First-principles data

formula	symmetry	case	theory	remark	result	measured
GeSi5N8	I-4	+3% biaxial strain in the (001) plane	PBE	-	length of lattice vector a 6.732 Å; lattice parameter c 6.384 Å; density 3.732 g/cm^3; avg. NN distance r_NN 1.775 Å; distance from nitrogen to the closest atom in its first coordination shell 1.758 Å; maximum first-shell bond length around nitrogen 1.864 Å	-
NaVO2	C2/m, No. 12	-	MACE-MPA-0 (machine-learned potential)	-	average volume per atom 11 Å³/atom	-
Y3Ti3Al2C2	P4mm	+1.5% biaxial strain in the (100) plane	LDA	-	density of states N(E) averaged over approximately E_F ± 0.2 eV 0.711 states/eV per atom	-
SiC	P3m1	-1.5% biaxial strain in the (0001) plane	PBE	-	calculated minimum direct band gap 2.842 eV	unstrained SiC (cubic, F-43m): smallest direct gap 6.0 eV (300 K)
TiWSi4	Amm2	-	SevenNet-0 (machine-learned potential)	-	average volume per atom 14 Å³/atom	-
LuY	Pm-3m	-	PBE	-	average volume per atom 31 Å³/atom	-
InGaP2	P3m1	-	GFN1-xTB (tight binding)	without LO-TO splitting	top zone-centre optical mode 370 cm-1	InGaP2 (alloy, F-43m): highest zone-centre phonon 372 cm⁻¹ (infrared transmission)
Mg2Mn2Ni11In7	C2/m, No. 12	-	PBE	-	largest atomic spin magnetic moment 3.470 μB	-
cubic perovskite CaVO3	-	-	PBE	doubtful: it includes the strain energy of another functional's geometry	formation enthalpy -2.6 eV atom⁻¹	-
Cd3Zn3SeTe5	Cm, No. 8	-	PET-OMat-S (machine-learned potential)	-	formation enthalpy -0.5 eV atom⁻¹	-
CsCl-type LiAg	-	-	r2SCAN	doubtful: it includes the strain energy of another functional's geometry	formation enthalpy -0.2 eV atom⁻¹	-
LiBeAs	P4/nmm, No. 129	-	WC	-	electron band mass 0.29 m₀	-
NaFeSe2O8	C2/m, No. 12	-	PBE+U	-	length of lattice vector a 8.457 Å; b-axis length 5.516 Å; lattice parameter c 7.375 Å; lattice parameter β (conventional cell) 90.70 degrees	a = 8.231, b = 5.425, c = 7.176 Å (single crystal, single-crystal X-ray diffraction, on the paper's own axes)
PtP2	P-3m1, No. 164	-	PET-MAD-S 1.6 (machine-learned potential)	doubtful: it includes the strain energy of another functional's geometry	formation enthalpy -0.2 eV atom⁻¹	-
SnAl7	P4/mmm, No. 123	-	optB86b-vdW	-	average volume per atom 18 Å³/atom	-
TaN	P6_3/mmc, No. 194	(11-20) in-plane biaxial strain of -1.5%, no out-of-plane cell relaxation	PBE	-	density of states N(E) averaged over approximately E_F ± 0.2 eV 0.164 states/eV per atom; Fermi-surface average of v_F 4.444 10⁵ m/s; strain-induced change in total energy 12.71 meV/atom; average in-plane stress (tensile positive) -12.95 GPa	-
Al3B5As8	Cm, No. 8	(010)-plane biaxial strain: +2%	r2SCAN	-	length of lattice vector a 12.97 Å; b-axis length 3.545 Å; lattice parameter c 12.47 Å; density 4.257 g/cm^3; avg. NN distance r_NN 2.091 Å; distance from aluminum to the closest atom in its first coordination shell 2.193 Å	-
NbMoN2	P3m1	-	PET-MAD-S 1.6 (machine-learned potential)	-	lowest q = 0 optical phonon frequency ν_opt (minus sign if imaginary) 99.79 cm-1	-
D022 TaAl3	-	-	PBE	-	density of states N(E) averaged over approximately E_F ± 0.2 eV 0.164 states/eV per atom; Fermi-surface average of v_F 3.460 10⁵ m/s; free-carrier plasma energy averaged over all directions 1.958 eV; bare in-plane plasma frequency ω_p,ab 1.915 eV; c-axis Drude plasma frequency 2.041 eV; ⟨ρλ⟩ (orientational average) 50.28 10⁻¹⁶ Ω m²	-
Co3InSnS2	R-3m, No. 166	(11-20)-plane biaxial strain: +1.5%	rev-vdW-DF2	-	average volume per atom 16 Å³/atom	-
SnSiO4	C2	-	PBE	-	orientationally averaged effective hole mass (harmonic average) 2.008 m₀	-
NaLiNb2S6	R32	-	MACE-MPA-0 (machine-learned potential)	-	lowest q = 0 optical phonon frequency ν_opt (minus sign if imaginary) -141.7 cm-1	-
rock-salt LaN	Fm-3m	-	PBEsol	-	K_0 130 GPa	bulk modulus 135 GPa (rocksalt (B1), powder, 300 K, high-pressure XRD)
Zr3HfO8	Pmm2, No. 25	uniaxial [001] strain of +3%, laterally clamped	RPBE	-	orientationally averaged effective hole mass (harmonic average) 1.311 m₀	-
Sc3GaAl2N6	Amm2, No. 38	(100)-plane biaxial strain: -2.4%	r2SCAN	-	calculated minimum direct band gap 2.461 eV	-
CsLiTaNbO6	R3m	-	HSE06@PBE	-	calculated minimum direct band gap 4.419 eV	-
Ag2TeO3	Pma2, No. 28	-	HSE06@PBE	-	calculated band gap E_g 2.4 eV	-
PtNiGe2	Pmc21	-	PBE	-	average volume per atom 15 Å³/atom	-
LaLuS3	C2/m, No. 12	-	r2SCAN	-	average volume per atom 25 Å³/atom	-
ScAg2	I4/mmm, No. 139	+1.5% uniaxial strain parallel to [110]	PBE	-	lowest q = 0 optical phonon frequency ν_opt (minus sign if imaginary) 110.9 cm-1	-
AlTaO4	C2/c, No. 15	at a pressure of 3 GPa	SevenNet-0+D3(BJ) (machine-learned potential)	-	average volume per atom 9 Å³/atom	AlTaO4 (C2/m) at ambient pressure: volume 11.73 Å³/atom (diffraction)
Na2ZnGeO4	Pmm2, No. 25	-	MACE-MPA-0 (machine-learned potential)	-	average volume per atom 11 Å³/atom	Na2ZnGeO4 (Pc): volume 13.26 Å³/atom (diffraction)